DFT results

Within PBE0@PBE, CdTe (-3% uniaxial strain along [001]) is found to have a calculated E_g of 2.1 eV. Measurements on unstrained CdTe (zinc blende, F-43m) find a band gap of 1.5 eV.

hexagonal TiMoN2 in No. 194 was studied in BLYP, where its mean atomic volume equals 10 Å3/atom.

GaSb was studied in PBEsol on HSE06 bands with spin–orbit coupling, where its one-third of the trace of the electron mobility tensor at 300 K equals 34160 cm2/V·s and its isotropically averaged hole mobility (T = 300 K) equals 932.5 cm2/V·s. Measurements on it find an electron mobility of 5000 cm²/(V s) (cubic, 300 K) and a hole mobility of 1000 cm²/(V s) (300 K, handbook's upper value for pure samples).

Within TPSS, TiSiC2 in P3m1 is found to have a mean atomic volume of 12 Å3/atom.

tetragonal ordered In0.25Ga0.5Al0.25As in No. 111 was studied in PBEsol, where its G_VRH equals 36.66 GPa, its Hill Young's modulus E_H equals 92.79 GPa, its C11 equals 98.52 GPa, its C12 equals 49.01 GPa and its C13 equals 49.34 GPa.

Within PBE, Nb in Im-3m (at 3 GPa) is found to have a mean atomic volume of 18 Å3/atom. Experimentally, Nb (Im-3m) at ambient pressure has a volume of 18.07 Å³/atom (diffraction).

Within PET-OMAD-S (machine-learned potential), KNaH2 in P4/mmm (remark: doubtful: the cell and its end members may not have kept one structure) is found to have a NaH–KH mixing energy (Fm-3m endmembers as reference) of 47.03 meV atom⁻¹.

AlBAs2 in P-4m2 was studied in PBEsol, where its elastic Debye temperature θ_D equals 475.0 K.

tetragonal GaAl2AsSb2 in No. 119 was studied in PW91, where its mean atomic volume equals 28 Å3/atom.

Within HSE06@PBE, cubic KH in No. 225 is found to have a calculated E_g of 4.5 eV.

Within MACE-MPA-0 (machine-learned potential), tetragonal TiRhCoAl in No. 99 is found to have a mean atomic volume of 13 Å3/atom.

Within PBE, rhombohedral Y2B in No. 166 is found to have a mean atomic volume of 25 Å3/atom.

Within PBEsol, NaCl-type SrS (at 2 GPa) is found to have a Poisson's ratio (Hill) of 0.250, a polycrystalline longitudinal elastic wave velocity v_l of 5.359 km s⁻¹, a transverse elastic wave velocity in the polycrystal of 3.092 km s⁻¹ and an elastic Debye temperature θ_D of 346.6 K.

Within PBE, GaP (at 1.5 GPa) is found to have an orientationally averaged effective hole mass (harmonic average) of 0.219 mₑ. Measurements on GaP (F-43m) at ambient pressure find a hole mass of 0.5 m_e (mean value).

Within CHGNet 0.3.0 (machine-learned potential), rutile SnO2 in No. 136 (-1% biaxial strain in the (001) plane) is found to have a strain energy of 1.750 meV atom⁻¹ and a mean in-plane normal stress in the tension-positive convention of -2.258 GPa.

Within PBEsol, rock-salt MgS in No. 225 (-1% biaxial strain in the (001) plane) is found to have a conduction-band effective mass of 0.34 mₑ.

antifluorite Rb2Se in No. 225 was studied in PBEsol+D3+SOC, where its orientationally averaged effective hole mass (harmonic average) equals 2.445 mₑ.

Ga2AlP2Sb in I-4m2 was studied in revTPSS, where its conduction-band effective mass equals 0.12 mₑ.

Within PBEsol, tetragonal Li2CaPbO4 in No. 121 is found to have a lowest optical phonon frequency at Γ (imaginary shown as negative) of 174.8 cm-1, a mean high-frequency relative permittivity of 4.658 and a static refractive index n(0) averaged over directions of 2.158.

Within PET-MAD-S 1.6 (machine-learned potential), Hf2CuAl in Fm-3m is found to have a mean atomic volume of 18 Å3/atom.

AlN (at 8 GPa) was studied in PET-OMat-S (machine-learned potential), where its lowest optical phonon frequency at Γ (imaginary shown as negative) equals 228.7 cm-1.

Within GW (G0W0 from PBE), rock-salt CaS in No. 225 is found to have a calculated E_g of 4.0 eV. Experiment gives it a band gap of 4.41 eV.

fcc Li was studied in PBE, where its mean atomic volume equals 21 Å3/atom. In the lab, it shows a volume of 21.35 Å³/atom (diffraction).

vacancy-ordered double perovskite Rb2SnCl6 in No. 225 was studied in PBEsol, where its mean atomic volume equals 28 Å3/atom. In the lab, it shows a volume of 28.94 Å³/atom (diffraction).

rhombohedral Ti2CN in No. 166 was studied in PBEsol, where its room-temperature resistivity equals 12 μΩ cm.

rhombohedral NiAl in No. 166 was studied in PBEsol, where its ρ equals 5.635 g/cm3, its average nearest-neighbor distance equals 2.417 Å, its unit-cell edge length a equals 2.706 Å, its cell parameter along the c axis equals 23.89 Å and its average distance from the Ni site to its 12 nearest neighbors equals 2.579 Å. Experiment gives NiAl (B2, Pm-3m) a density of 5.9 g/cm³.

Within HSE06@PBE, rhombohedral ordered Mg0.5Zn0.5O in No. 166 is found to have a calculated E_g of 4.5 eV. As measured, Mg0.5Zn0.5O (alloy, P63mc) has a band gap of 4.5 eV (film).

Within PET-MAD-S 1.6 (machine-learned potential), fluorite-type LuH2 in No. 225 (+0.75% biaxial strain in the (001) plane) is found to have a strain energy of 0.777 meV atom⁻¹ and a mean in-plane normal stress in the tension-positive convention of 1.612 GPa.

Within vdW-DF, fluorite-type NiSi2 (-1.5% uniaxial strain along [001]) is found to have an electronic DOS in a window of about ±0.2 eV centered on the Fermi energy of 0.312 states/eV per atom, an average electron speed at the Fermi level of 7.166 10⁵ m/s, a strain energy of 0.586 meV atom⁻¹ and a uniaxial normal stress (compression negative) of -0.881 GPa.

Within PBEsol, tetragonal ordered AlAs0.5Sb0.5 in No. 115 (-1% biaxial strain in the (001) plane) is found to have a transverse elastic wave velocity in the polycrystal of 2.877 km s⁻¹ and an elastic Debye temperature θ_D of 323.6 K.

rhombohedral ordered ZnS0.5Te0.5 in No. 160 was studied in PBEsol, where its mean atomic volume equals 23 Å3/atom.

Within LDA, β-NaN3 (remark: doubtful: it includes the strain energy of another functional's geometry) is found to have an E_form of -0.3 eV per atom. When it is measured, the formation enthalpy is 21 kJ/mol, or 0.0544 eV/atom.